Calculated properties

Calculations on Sc2GeSe (space group I41/amd) (temperature: 300) with Boltzmann equation in PET-MAD, on a structure that the potential relaxed and DFT didn't (remark: without scattering by electrons; metallic, and in good metals electrons carry most of the heat; the lattice part leaves out scattering by electrons, so may be too high) yield a mean LTC at room temperature (phonon Boltzmann equation, machine-learned force field) of 13.36 W m⁻¹ K⁻¹, a lattice thermal conductivity along the most conductive direction at room temperature from the Boltzmann transport equation with a machine-learned potential of 16.27 W m⁻¹ K⁻¹, a lowest directional lattice thermal conductivity at room temperature from the Boltzmann transport equation with a machine-learning interatomic potential of 7.56 W m⁻¹ K⁻¹, a MLIP-based Boltzmann-transport lattice thermal conductivity anisotropy (highest/lowest direction) at room temperature of 2.15, a MLIP-BTE average κ_lat at room temperature with no isotope scattering of 14.27 W m⁻¹ K⁻¹ and a lattice thermal conductivity along the a axis at room temperature from the Boltzmann transport equation with a machine learning interatomic potential of 16.27 W m⁻¹ K⁻¹.
With Boltzmann equation in PET-OMat, on a structure that the potential relaxed and DFT didn't, we obtain for magnesium chromite (space group Fd-3m) (temperature: 300) a mean LTC at room temperature (phonon Boltzmann equation, machine-learned force field) of 51.43 W m⁻¹ K⁻¹, a lattice thermal conductivity along the most conductive direction at room temperature from the Boltzmann transport equation with a machine-learned potential of 51.43 W m⁻¹ K⁻¹, a lowest directional lattice thermal conductivity at room temperature from the Boltzmann transport equation with a machine-learning interatomic potential of 51.43 W m⁻¹ K⁻¹, a MLIP-based Boltzmann-transport lattice thermal conductivity anisotropy (highest/lowest direction) at room temperature of 1.00, a MLIP-BTE average κ_lat at room temperature with no isotope scattering of 52.50 W m⁻¹ K⁻¹ and an average fractional linewidth Γ/ω at room temperature from the phonon BTE with an ML potential of 0.40 %.
Calculations on InMg2N4Sb (space group Pmn2_1) (temperature: 300) with Boltzmann equation in PET-MAD, on a structure that the potential relaxed and DFT didn't yield a mean LTC at room temperature (phonon Boltzmann equation, machine-learned force field) of 48.18 W m⁻¹ K⁻¹, a lattice thermal conductivity along the most conductive direction at room temperature from the Boltzmann transport equation with a machine-learned potential of 59.54 W m⁻¹ K⁻¹, a lowest directional lattice thermal conductivity at room temperature from the Boltzmann transport equation with a machine-learning interatomic potential of 37.34 W m⁻¹ K⁻¹, a MLIP-based Boltzmann-transport lattice thermal conductivity anisotropy (highest/lowest direction) at room temperature of 1.59, a MLIP-BTE average κ_lat at room temperature with no isotope scattering of 49.38 W m⁻¹ K⁻¹ and an average fractional linewidth Γ/ω at room temperature from the phonon BTE with an ML potential of 0.43 %.
Calculations on O4TiV2 (space group Fd-3m) (temperature: 300) with Boltzmann equation in PET-OMat, on a structure that the potential relaxed and DFT didn't (remark: without scattering by spins) yield a mean LTC at room temperature (phonon Boltzmann equation, machine-learned force field) of 26.57 W m⁻¹ K⁻¹, a lattice thermal conductivity along the most conductive direction at room temperature from the Boltzmann transport equation with a machine-learned potential of 26.57 W m⁻¹ K⁻¹, a lowest directional lattice thermal conductivity at room temperature from the Boltzmann transport equation with a machine-learning interatomic potential of 26.57 W m⁻¹ K⁻¹, a MLIP-based Boltzmann-transport lattice thermal conductivity anisotropy (highest/lowest direction) at room temperature of 1.00, a MLIP-BTE average κ_lat at room temperature with no isotope scattering of 26.71 W m⁻¹ K⁻¹ and a lattice thermal conductivity along the a axis at room temperature from the Boltzmann transport equation with a machine learning interatomic potential of 26.57 W m⁻¹ K⁻¹.
With Boltzmann equation in PET-MAD, on a structure that the potential relaxed and DFT didn't, we obtain for Mg2AgAlPo4 (space group I-42m) (temperature: 300) a mean LTC at room temperature (phonon Boltzmann equation, machine-learned force field) of 2.78 W m⁻¹ K⁻¹, a lattice thermal conductivity along the most conductive direction at room temperature from the Boltzmann transport equation with a machine-learned potential of 2.93 W m⁻¹ K⁻¹, a lowest directional lattice thermal conductivity at room temperature from the Boltzmann transport equation with a machine-learning interatomic potential of 2.70 W m⁻¹ K⁻¹, a MLIP-based Boltzmann-transport lattice thermal conductivity anisotropy (highest/lowest direction) at room temperature of 1.09, a MLIP-BTE average κ_lat at room temperature with no isotope scattering of 2.78 W m⁻¹ K⁻¹ and an average fractional linewidth Γ/ω at room temperature from the phonon BTE with an ML potential of 1.50 %.
With Boltzmann equation in PET-MAD, on a structure that the potential relaxed and DFT didn't, we obtain for alpha-vanadium pentoxide (temperature: 300) a mean LTC at room temperature (phonon Boltzmann equation, machine-learned force field) of 5.52 W m⁻¹ K⁻¹, a lattice thermal conductivity along the most conductive direction at room temperature from the Boltzmann transport equation with a machine-learned potential of 9.22 W m⁻¹ K⁻¹, a lowest directional lattice thermal conductivity at room temperature from the Boltzmann transport equation with a machine-learning interatomic potential of 2.05 W m⁻¹ K⁻¹, a MLIP-based Boltzmann-transport lattice thermal conductivity anisotropy (highest/lowest direction) at room temperature of 4.49, a MLIP-BTE average κ_lat at room temperature with no isotope scattering of 5.54 W m⁻¹ K⁻¹ and an average fractional linewidth Γ/ω at room temperature from the phonon BTE with an ML potential of 2.71 %. As measured, it has a thermal conductivity of 4.4 W/(m K) (298 K).
Calculations on zinc sulfide (space group F-43m) (temperature: 300) with Boltzmann equation in PET-MAD, on a structure that the potential relaxed and DFT didn't yield a mean LTC at room temperature (phonon Boltzmann equation, machine-learned force field) of 43.45 W m⁻¹ K⁻¹, a lattice thermal conductivity along the most conductive direction at room temperature from the Boltzmann transport equation with a machine-learned potential of 43.45 W m⁻¹ K⁻¹, a lowest directional lattice thermal conductivity at room temperature from the Boltzmann transport equation with a machine-learning interatomic potential of 43.45 W m⁻¹ K⁻¹, a MLIP-based Boltzmann-transport lattice thermal conductivity anisotropy (highest/lowest direction) at room temperature of 1.00, a MLIP-BTE average κ_lat at room temperature with no isotope scattering of 49.45 W m⁻¹ K⁻¹ and an average fractional linewidth Γ/ω at room temperature from the phonon BTE with an ML potential of 1.84 %. Measurements on ZnS (F-43m) find a thermal conductivity of 26.4 W/(m K) (zincblende, 273 K, mineral).
Calculations on MnNd2O6Pd (space group P2_1/c) (temperature: 300) with Boltzmann equation in PET-OMat, on a structure that the potential relaxed and DFT didn't (remark: without scattering by spins) yield a mean LTC at room temperature (phonon Boltzmann equation, machine-learned force field) of 3.79 W m⁻¹ K⁻¹, a lattice thermal conductivity along the most conductive direction at room temperature from the Boltzmann transport equation with a machine-learned potential of 3.89 W m⁻¹ K⁻¹, a lowest directional lattice thermal conductivity at room temperature from the Boltzmann transport equation with a machine-learning interatomic potential of 3.66 W m⁻¹ K⁻¹, a MLIP-based Boltzmann-transport lattice thermal conductivity anisotropy (highest/lowest direction) at room temperature of 1.06, a MLIP-BTE average κ_lat at room temperature with no isotope scattering of 3.82 W m⁻¹ K⁻¹ and a lattice thermal conductivity along the a axis at room temperature from the Boltzmann transport equation with a machine learning interatomic potential of 3.87 W m⁻¹ K⁻¹.
With Boltzmann equation in PET-MAD, on a structure that the potential relaxed and DFT didn't, we obtain for indium antimonide (space group F-43m) (temperature: 300) a mean LTC at room temperature (phonon Boltzmann equation, machine-learned force field) of 16.43 W m⁻¹ K⁻¹, a lattice thermal conductivity along the most conductive direction at room temperature from the Boltzmann transport equation with a machine-learned potential of 16.43 W m⁻¹ K⁻¹, a lowest directional lattice thermal conductivity at room temperature from the Boltzmann transport equation with a machine-learning interatomic potential of 16.43 W m⁻¹ K⁻¹, a MLIP-based Boltzmann-transport lattice thermal conductivity anisotropy (highest/lowest direction) at room temperature of 1.00, a MLIP-BTE average κ_lat at room temperature with no isotope scattering of 16.53 W m⁻¹ K⁻¹ and an average fractional linewidth Γ/ω at room temperature from the phonon BTE with an ML potential of 0.98 %. In the lab, it shows a thermal conductivity of 0.18 W/(cm K) (300 K).
With Boltzmann equation in PET-MAD, on a structure that the potential relaxed and DFT didn't, we obtain for magnesium metagermanate (space group C2/c) (temperature: 300) a mean LTC at room temperature (phonon Boltzmann equation, machine-learned force field) of 12.29 W m⁻¹ K⁻¹, a lattice thermal conductivity along the most conductive direction at room temperature from the Boltzmann transport equation with a machine-learned potential of 17.61 W m⁻¹ K⁻¹, a lowest directional lattice thermal conductivity at room temperature from the Boltzmann transport equation with a machine-learning interatomic potential of 9.22 W m⁻¹ K⁻¹, a MLIP-based Boltzmann-transport lattice thermal conductivity anisotropy (highest/lowest direction) at room temperature of 1.91, a MLIP-BTE average κ_lat at room temperature with no isotope scattering of 12.63 W m⁻¹ K⁻¹ and an average fractional linewidth Γ/ω at room temperature from the phonon BTE with an ML potential of 1.13 %.
With Boltzmann equation in PET-MAD, on a structure that the potential relaxed and DFT didn't, we obtain for Al5O12Sc3 (space group Ia-3d) (temperature: 300) a mean LTC at room temperature (phonon Boltzmann equation, machine-learned force field) of 6.15 W m⁻¹ K⁻¹, a lattice thermal conductivity along the most conductive direction at room temperature from the Boltzmann transport equation with a machine-learned potential of 6.15 W m⁻¹ K⁻¹, a lowest directional lattice thermal conductivity at room temperature from the Boltzmann transport equation with a machine-learning interatomic potential of 6.15 W m⁻¹ K⁻¹, a MLIP-based Boltzmann-transport lattice thermal conductivity anisotropy (highest/lowest direction) at room temperature of 1.00, a MLIP-BTE average κ_lat at room temperature with no isotope scattering of 6.15 W m⁻¹ K⁻¹ and an average fractional linewidth Γ/ω at room temperature from the phonon BTE with an ML potential of 2.11 %.
With Boltzmann equation in PET-MAD, on a structure that the potential relaxed and DFT didn't, we obtain for Si3N4 (space group Fd-3m) (temperature: 300) a mean LTC at room temperature (phonon Boltzmann equation, machine-learned force field) of 105.99 W m⁻¹ K⁻¹, a lattice thermal conductivity along the most conductive direction at room temperature from the Boltzmann transport equation with a machine-learned potential of 105.99 W m⁻¹ K⁻¹, a lowest directional lattice thermal conductivity at room temperature from the Boltzmann transport equation with a machine-learning interatomic potential of 105.99 W m⁻¹ K⁻¹, a MLIP-based Boltzmann-transport lattice thermal conductivity anisotropy (highest/lowest direction) at room temperature of 1.00, a MLIP-BTE average κ_lat at room temperature with no isotope scattering of 109.05 W m⁻¹ K⁻¹ and an average fractional linewidth Γ/ω at room temperature from the phonon BTE with an ML potential of 0.32 %. When Si3N4 (P63/m) is measured, the thermal conductivity is 30 W/(m K) (ceramic, hot-pressed with sintering aids).
Calculations on AgCdInPo3 (space group Cm) (temperature: 300) with Boltzmann equation in PET-MAD, on a structure that the potential relaxed and DFT didn't (remark: without scattering by electrons; metallic, and in good metals electrons carry most of the heat; the lattice part leaves out scattering by electrons, so may be too high) yield a mean LTC at room temperature (phonon Boltzmann equation, machine-learned force field) of 1.84 W m⁻¹ K⁻¹, a lattice thermal conductivity along the most conductive direction at room temperature from the Boltzmann transport equation with a machine-learned potential of 1.98 W m⁻¹ K⁻¹, a lowest directional lattice thermal conductivity at room temperature from the Boltzmann transport equation with a machine-learning interatomic potential of 1.74 W m⁻¹ K⁻¹, a MLIP-based Boltzmann-transport lattice thermal conductivity anisotropy (highest/lowest direction) at room temperature of 1.13, a MLIP-BTE average κ_lat at room temperature with no isotope scattering of 1.84 W m⁻¹ K⁻¹ and a lattice thermal conductivity along the a axis at room temperature from the Boltzmann transport equation with a machine learning interatomic potential of 1.93 W m⁻¹ K⁻¹.
With Boltzmann equation in PET-OMAD, on a structure that the potential relaxed and DFT didn't, we obtain for orthorhombic GeS (space group Pnma) (temperature: 300) a mean LTC at room temperature (phonon Boltzmann equation, machine-learned force field) of 3.12 W m⁻¹ K⁻¹, a lattice thermal conductivity along the most conductive direction at room temperature from the Boltzmann transport equation with a machine-learned potential of 5.71 W m⁻¹ K⁻¹, a lowest directional lattice thermal conductivity at room temperature from the Boltzmann transport equation with a machine-learning interatomic potential of 1.48 W m⁻¹ K⁻¹, a MLIP-based Boltzmann-transport lattice thermal conductivity anisotropy (highest/lowest direction) at room temperature of 3.85, a MLIP-BTE average κ_lat at room temperature with no isotope scattering of 3.23 W m⁻¹ K⁻¹ and an average fractional linewidth Γ/ω at room temperature from the phonon BTE with an ML potential of 2.00 %. In the lab, it shows a thermal conductivity of 2 W/(m K) (single crystal, 298 K, approximate).
Calculations on copper gallium telluride (space group I-42d) (temperature: 300) with Boltzmann equation in PET-MAD, on a structure that the potential relaxed and DFT didn't yield a mean LTC at room temperature (phonon Boltzmann equation, machine-learned force field) of 12.11 W m⁻¹ K⁻¹, a lattice thermal conductivity along the most conductive direction at room temperature from the Boltzmann transport equation with a machine-learned potential of 12.12 W m⁻¹ K⁻¹, a lowest directional lattice thermal conductivity at room temperature from the Boltzmann transport equation with a machine-learning interatomic potential of 12.09 W m⁻¹ K⁻¹, a MLIP-based Boltzmann-transport lattice thermal conductivity anisotropy (highest/lowest direction) at room temperature of 1.00, a MLIP-BTE average κ_lat at room temperature with no isotope scattering of 12.38 W m⁻¹ K⁻¹ and an average fractional linewidth Γ/ω at room temperature from the phonon BTE with an ML potential of 1.14 %. Experimentally, it has a thermal conductivity of 7.4 W/(m K) (300 K).
Calculations on Ag2FeS4Sn (space group I-42m) (temperature: 300) with Boltzmann equation in PET-OMat, on a structure that the potential relaxed and DFT didn't yield a mean LTC at room temperature (phonon Boltzmann equation, machine-learned force field) of 1.53 W m⁻¹ K⁻¹, a lattice thermal conductivity along the most conductive direction at room temperature from the Boltzmann transport equation with a machine-learned potential of 1.67 W m⁻¹ K⁻¹, a lowest directional lattice thermal conductivity at room temperature from the Boltzmann transport equation with a machine-learning interatomic potential of 1.27 W m⁻¹ K⁻¹, a MLIP-based Boltzmann-transport lattice thermal conductivity anisotropy (highest/lowest direction) at room temperature of 1.32, a MLIP-BTE average κ_lat at room temperature with no isotope scattering of 1.54 W m⁻¹ K⁻¹ and an average fractional linewidth Γ/ω at room temperature from the phonon BTE with an ML potential of 4.27 %.